DFT results

## ordered Ba₀.₅Sr₀.₅Hf₀.₅Ti₀.₅O₃ (Pmmm), -1% biaxial strain in the (100) plane
DFT (r2SCAN) results
conduction-band effective mass: 0.70 mₑ

## VCoSi (Pnma), +3.38% shear strain between [001] and [010]
DFT (PBEsol) results
average nearest-neighbor distance ⟨dNN⟩: 2.292 angstrom
shortest Co–neighbor distance in the first coordination shell: 2.203 angstrom
maximum first-shell Co–neighbour separation r_max: 2.257 angstrom

## Mg₃Cd₃S₅Se (P3m1), +2.25% shear strain between [1-100] and [11-20]
PBE+D3(BJ) results
calculated smallest direct gap: 1.749 eV

## B19′ NiTi
PET-OMat-S (machine-learned potential) results
ΔEf: -0.40 eV atom⁻¹
measured: NiTi (CsCl type, Pm-3m): formation enthalpy = -15.9 kcal/mol (298 K)

## ordered AlAs₀.₄Sb₀.₆ (I4̄m2), +1% biaxial strain in the (001) plane
DFT (PBEsol) results
E_strained − E_unstrained: 1.407 meV per atom
average in-plane normal stress (+ tensile, − compressive): 0.859 GPa

## ordered Ba₀.₅Ca₀.₅HfO₃ (Pm), +0.75% uniaxial strain along [010]
DFT (PBEsol) results
conduction-band effective mass: 0.55 mₑ

## FeSO4 (Pnma)
DFT (PBEsol) results
total magnetic moment per atom: 0.67 μ_B/atom

## ordered In₀.₄Ga₀.₄Al₀.₂P (C222)
PET-OMat-S+D3(BJ) (machine-learned potential) results
bulk modulus B0: 75 GPa

## 4H-SiC, +1.2% biaxial strain in the (0001) plane
non-SCC DFTB (tight binding) results
E_strained − E_unstrained: 4.718 meV per atom
average in-plane normal stress (+ tensile, − compressive): 5.671 GPa

## In2AlAs2Sb (Imm2)
DFT (r2SCAN) results
mean atomic volume: 28.7 Å^3/atom

## RhAuCu₂Zn₄ (Pmmm)
SevenNet-l3i5 (machine-learned potential) results
softest optical mode frequency at q = 0 (negative if unstable): 69.85 cm^-1

## Cu3Au-type PtCu₃, at 2.5 GPa
DFT (PBE) results
ħω_p (directional average): 6.556 eV
mean ρ0 × λ over crystal directions: 8.924 10⁻¹⁶ Ω m²

## Zr₅CN₄ (R3̄m), +1.6% biaxial strain in the (10-10) plane
DFT (PBEsol) results
electronic density of states near the Fermi level (within about 0.2 eV): 0.329 states/eV per atom
E_strained − E_unstrained: 8.861 meV per atom
average in-plane normal stress (+ tensile, − compressive): 7.425 GPa

## AlBP₂ (Pm), +1% uniaxial strain along [001], other dimensions held
mBJ results
directionally averaged hole effective mass (harmonic mean): 0.426 mₑ

## Hf₃S₂Se₃Te (P3m1), +2.4% biaxial strain in the (0001) plane
r2SCAN+D3(BJ) results
(0001) out-of-plane strain: -1.158 %

## NaSn2AsBr2 (P-6m2)
DFT (PBEsol) results
ΔEf: -0.74 eV atom⁻¹

## NaBiS2 (R-3m)
HSE06+D3(BJ) results
calculated smallest direct gap: 2.261 eV
measured: NaBiS2 (alloy, Fm-3m): band gap = 1.4 eV (nanostructure, optical absorption)

## ordered InP₀.₆As₀.₄ (Cm)
PBE0@PBE results
calculated smallest direct gap: 1.380 eV
measured: InP0.6As0.4 (alloy, F-43m): band gap = 0.93 eV (film, 4 K, photoluminescence)

## SnSi₅ (I4̄m2), -1.2% uniaxial strain along [100]
SCAN results
calculated smallest direct gap: 0.454 eV

## β-CrPO₄ (Cmcm)
DFT (r2SCAN) results
remark: not the ground state
conduction-band effective mass: 1.33 mₑ

## ordered Sn₀.₂₅Si₀.₂₅Ge₀.₅ (P3m1), +1.6% biaxial strain in the (0001) plane
PET-OMat-S (machine-learned potential) results
E_strained − E_unstrained: 4.754 meV per atom
average in-plane normal stress (+ tensile, − compressive): 1.841 GPa

## TiHf₂NbSi₄ (Pmmm), +0.8% biaxial strain in the (100) plane
DFT (PBEsol) results
calculated electronic band gap: 0.00 eV

## GaB5N4P2 (P3m1)
PBE+D3(BJ) results
lattice constant a: 2.861 angstrom
c-axis length: 19.64 angstrom
density ρ: 2.883 g cm⁻³
average nearest-neighbor distance ⟨dNN⟩: 1.691 angstrom

## cubic perovskite BaMoO₃
rev-vdW-DF2 results
mean atomic volume: 13.3 Å^3/atom

## Sb (P63/mmc)
optB88-vdW results
mean atomic volume: 27.9 Å^3/atom
measured: volume = 25.11 Å³/atom (diffraction)

## Sr₂BiNbO₆ (P4/mmm)
MACE-MPA-0 (machine-learned potential) results
softest optical mode frequency at q = 0 (negative if unstable): -174.8 cm^-1

## TaZrC2 (R-3m), on the lattice of HfZrC2
DFT (PBEsol) results
electronic density of states near the Fermi level (within about 0.2 eV): 0.266 states/eV per atom

## BiSbTe₃ (R3m)
r2SCAN+D3(BJ) results
lattice constant a: 4.337 angstrom
c-axis length: 31.14 angstrom
density ρ: 7.008 g cm⁻³
average nearest-neighbor distance ⟨dNN⟩: 3.060 angstrom

## K2SnCl6 (Fm-3m), +2.4% uniaxial strain along [110]
PET-MAD-S 1.6 (machine-learned potential) results
mean atomic volume: 28.1 Å^3/atom
measured: unstrained K2SnCl6 (Fm-3m): volume = 27.64 Å³/atom (diffraction)

## K₂CuSb (Cmcm), -2% biaxial strain in the (001) plane
DFT (PBEsol) results
conduction-band effective mass: 0.43 mₑ

## NbFe₆Sn₆ (P6/mmm)
SevenNet-0 (machine-learned potential) results
bulk modulus B0: 112 GPa

## RhAuSn₂ (P3̄m1)
PET-OMat-S (machine-learned potential) results
Hill shear modulus: 34.64 GPa
E_VRH: 92.15 GPa
C11: 118.1 GPa
C12: 74.34 GPa
C13: 57.89 GPa
C33: 213.5 GPa